Calculated properties

Cs2LiLaI6 (Fm-3m)
functional: BLYP
volume: 50 Å^3/atom

WSi₂ (P6/mmm)
functional: PBEsol
volume: 14 Å^3/atom
experimental value: WSi2 (I4/mmm): volume = 13.48 Å³/atom (diffraction)

LiFeSi2O6 (C2/c)
functional: PBE+U
volume: 11 Å^3/atom
experimental value: volume = 10.39 Å³/atom (diffraction)

ordered Si₀.₅Ge₂.₅N₄ (Pm), (010)-plane biaxial strain: +1.5%
functional: PBEsol
volume: 12 Å^3/atom